Simulation summary

With DFT-PBEsol, we obtain for tetragonal Co$_3$Cu$_3$Sb$_2$ (P4mm) (in the unit cell of Co$_3$Au$_3$Sb$_2$) a magnetic moment per atom of 0.56 μB per atom. With MACE-MPA-0+D3(BJ) (machine-learned potential), we obtain for rhombohedral Sc$_3$GaN$_4$ (R$\bar{3}$m) (-2.4% isotropic strain within the (0001) plane) an E(ε) − E(0) of 21.07 meV atom⁻¹ and a mean in-plane stress (negative in compression) of -13.71 GPa. Calculations on hexagonal SiC (P$\bar{6}$m2) (-1% uniaxial deformation along [1$\bar{1}$00]) with rev-vdW-DF2 yield a CBM effective mass of 0.38 m_e. When unstrained SiC (phase not stated) is measured, the electron mass is 0.6 m_e (mean value). Calculations on triclinic Y$_4$MnCuTi$_2$O$_{12}$ (P$\bar{1}$) (-4.5% isotropic strain within the (001) plane) with DFT-PBE yield a highest spin moment of any atom of 3.533 μB, an E(ε) − E(0) of 40.66 meV atom⁻¹ and a mean in-plane stress (negative in compression) of -12.41 GPa. With DFT-PBEsol, we obtain for MnFeCo (I4mm) an a of 2.788 Å, a D$_{calc}$ of 8.497 g/cm³, a mean nearest-neighbour distance of 2.416 Å, a smallest first-neighbour distance of cobalt of 2.408 Å and a distance from cobalt to the furthest atom in its first coordination sphere of 2.432 Å. With SCAN, we obtain for tetragonal Ga$_2$Al$_3$P$_5$ (I$\bar{4}$m2) a volume of 20.3 Å³ per atom. With DFT-r2SCAN, we obtain for cubic FePt (Pm$\bar{3}$m) (remark: not the ground state) a density of states within about 0.2 eV of the Fermi energy of 1.077 states/eV per atom, a mean carrier speed at the Fermi energy of 3.585 10⁵ m/s, a spin polarization around the Fermi energy of -74.14 % and a highest spin moment of any atom of 3.280 μB. In the lab, FePt (P4/mmm) shows an ordered moment of 2.8 μB (for Fe, by neutron diffraction, on a bulk sample). Calculations on rhombohedral LiInTe$_2$ (R3m) (+1% isotropic strain within the (0001) plane) with optB88-vdW (remark: doubtful: it includes the strain energy of another functional's geometry) yield an E(ε) − E(0) of -1.908 meV atom⁻¹. Calculations on AlCu (P4/nmm) with DFT-PBE yield a density of states within about 0.2 eV of the Fermi energy of 0.236 states/eV per atom and a mean carrier speed at the Fermi energy of 8.891 10⁵ m/s. With DFT-r2SCAN, we obtain for D022 NbNi$_3$ a calculated band-gap energy of 0.00 eV. Calculations on cubic BaRuO$_3$ with DFT-PBE (remark: doubtful) yield a magnetic moment per atom of 0.42 μB per atom. Experiment gives it a saturation moment per atom of 0.16 μB (3C cubic perovskite). Calculations on a sheet of PtSSe with SevenNet-0 (machine-learned potential) yield an average in-plane Young's modulus of the sheet of 27.20 N/m. With PET-OMAD-S (machine-learned potential), we obtain for orthorhombic TaW (Cmmm) a ΔH$_f$ of -0.05 eV per atom. With DFT-r2SCAN, we obtain for orthorhombic TiNbGe$_4$ (F222) (at 5 GPa) a density of states within about 0.2 eV of the Fermi energy of 0.301 states/eV per atom. With DFT-PBEsol, we obtain for rhombohedral TaWC$_2$ (R$\bar{3}$m) (remark: doubtful: it includes the strain energy of another functional's geometry) a ΔH$_f$ of -0.24 eV per atom. Calculations on MgZnO2 (P-6m2) (-1.5% biaxial strain in the (10-10) plane) with DFT (LDA) yield an E(ε) − E(0) of 3.142 meV atom⁻¹ and a mean in-plane stress (negative in compression) of -2.768 GPa. Calculations on NbWTe4 (P-6m2) (+1% uniaxial strain along [1-100]) with rev-vdW-DF2 yield a density of states within about 0.2 eV of the Fermi energy of 0.578 states/eV per atom, an E(ε) − E(0) of 0.717 meV atom⁻¹ and a uniaxial stress (tension positive) of 1.005 GPa. Calculations on monoclinic Ti$_2$PtNiSi$_4$ (Pm) with DFT (LDA) yield a ΔH$_f$ of -0.59 eV per atom. Calculations on wurtzite AlN (-1% isotropic strain within the (10$\bar{1}$0) plane) with revPBE+D3(BJ) yield a harmonic average of the effective mass of holes over crystal directions of 0.686 m_e, an E(ε) − E(0) of 2.596 meV atom⁻¹ and a mean in-plane stress (negative in compression) of -4.121 GPa. With MACE-MPA-0 (machine-learned potential), we obtain for Ni6AuCu2Sn3 (Immm) (+2% biaxial strain in the (100) plane) a volume of 14.1 Å³ per atom. Calculations on rhombohedral Al$_2$AsP (R3m) with PBEsol0 yield a calculated band-gap energy of 2.69 eV. With PW91, we obtain for fcc Co (magnetic moments reversed on every other (001) plane) a magnetic moment per atom of 0.00 μB per atom. When Co (close-packed cubic, Fm-3m) is measured, the saturation moment per atom is 1.7 μB. Calculations on anatase TiO$_2$ (initial structure: C2/c) with WC yield an energy relative to anatase of 0.000 meV atom⁻¹. Calculations on Ta₂WCN₂ (#6) (under uniaxial strain of +3.6% in the [001] direction, other dimensions fixed) with DFT-r2SCAN (remark: doubtful) yield an E(ε) − E(0) of 23.68 meV atom⁻¹.